First-principles data

crystal	symmetry	case	functional	remark	result	measured
P2Se3 (diphosphorus triselenide)	-	free-standing 2D crystal, +2% in-plane uniaxial strain perpendicular to the shortest lattice vector, other dimensions fixed	DFT (PBEsol)	-	me* 0.92 m0	-
MnNi	R-3m	-	DFT-LDA	doubtful	E_form 0.05 eV atom⁻¹	-
AlIn2O6Sc	#146	(0001) in-plane biaxial strain of +2.4%	DFT (PBEsol)	-	calculated VBM–CBM gap 2.55 eV	-
Ba2AlTaO6	P4/mmm	-	DFT (PBE)	-	GH 104.7 GPa; Young's modulus (Voigt–Reuss–Hill average) 256.7 GPa; C11 309.0 GPa; C12 99.85 GPa; C13 99.34 GPa	-
elpasolite cesium sodium yttrium fluoride	-	-	DFT (PBE)	-	cell volume per atom 19.4 Å3/atom	-
SnGeSTe	R3m	+2.25% shear strain between [1-100] and [0001]	optB88-vdW	-	hole effective mass mh* harmonically averaged over directions 0.128 m0	-
Ag3Zn3Ga2	P-6m2	-	DFT (PBE)	-	calculated VBM–CBM gap 0.00 eV	-
HfMg4O8Ti	#17	-	MACE-MPA-0+D3(BJ) (machine-learned potential)	-	E_form -3.18 eV atom⁻¹	-
As2BaGa2	#14	(001) in-plane biaxial strain of -1.2%	DFT (PBE)	-	cell length a 7.534 Å; cell length b 10.00 Å; lattice parameter c 7.780 Å; crystal density 5.344 g/cm³; mean distance to the closest neighbouring atom 2.694 Å; shortest As–neighbor distance in the first coordination shell 2.546 Å	As2BaGa2 (P21/c): a = 7.495 Å (single crystal, single-crystal X-ray diffraction, on the paper's own axes); unstrained As2BaGa2 (phase not stated): density = 5.53 g/cm³ (200 K, calculated from X-ray cell)
HfO2	P42/nmc	-1% biaxial strain in the (001) plane	rSCAN	-	strain-induced change in total energy 4.721 meV/atom; avg. in-plane stress (+ = tension) -6.603 GPa	-
AlGaInSb3	#156	-	DFT (PBEsol)	-	E_form -0.08 eV atom⁻¹	-
hexagonal Mg2Ni	P6222	+1% biaxial strain in the (11-20) plane	r2SCAN meta-GGA	-	electronic density of states near the Fermi level (within about 0.4 eV) 0.483 states/eV per atom	-
InGa4AlP6	R3	+2% biaxial strain in the (0001) plane, other dimensions held	RPBE	-	calculated VBM–CBM gap 1.23 eV	-
KYF4 (potassium yttrium tetrafluoride)	#166	-	PET-MAD-S 1.6+D3(BJ) (machine-learned potential)	-	cell volume per atom 15.7 Å3/atom	KYF4 (P32): volume = 15.83 Å³/atom (293 K, diffraction)
Li2AuGa	F-43m	at 15 GPa	r2SCAN meta-GGA	-	cell length a 5.870 Å; crystal density 9.214 g/cm³; mean distance to the closest neighbouring atom 2.542 Å; shortest Ga–neighbor distance in the first coordination shell 2.542 Å; distance from gallium to the furthest atom in its first coordination sphere 2.542 Å; relative volume variation -13.97 %	Li2AuGa (F-43m) at ambient pressure: a = 6.188 Å
hollandite-type Ir4KO8	#87	(001) in-plane biaxial strain of -3%	DFT (PBE)	-	cell volume per atom 12.0 Å3/atom	unstrained Ir4KO8 (I4/m): volume = 12.23 Å³/atom (110 K, diffraction)
Hg5SeTe4	#160	-	DFT-LDA	-	cell volume per atom 31.5 Å3/atom	-
Ge2STe	Cm	-2.4% uniaxial strain along [100]	DFT (PBE)	doubtful	me* 0.19 m0	-
Al3Co3Ni2	#99	-	WC	-	electronic density of states near the Fermi level (within about 0.2 eV) 0.961 states/eV per atom; spin polarization around the Fermi energy -51.80 %; largest on-site spin moment 1.205 μ_B	-
wurtzite gallium monophosphide	-	-	DFT-LDA	without LO-TO splitting	highest optical phonon frequency at Γ 377 1/cm	GaP (zinc blende, F-43m): highest zone-centre phonon = 367 cm⁻¹ (Raman spectroscopy)
FeMnNi6	#123	2.5 GPa	DFT (PBEsol)	-	calculated VBM–CBM gap 0.00 eV	-
RbCa4AsO3	P-6m2	+1.6% uniaxial strain along [0001]	r2SCAN meta-GGA	-	cell volume per atom 24.8 Å3/atom	-
Te8WZr	#89	-	PET-MAD-S 1.6 (machine-learned potential)	-	C44 8.62 GPa; νH 0.230; speed of sound (longitudinal, polycrystalline) 2.777 km/s; S-wave velocity of the polycrystalline material 1.645 km/s; θD from elastic constants 173.1 K	-
BaCaZr2O6	Imm2	-	DFT (PBE)	doubtful: it includes the strain energy of another functional's geometry	E_form -3.37 eV atom⁻¹	-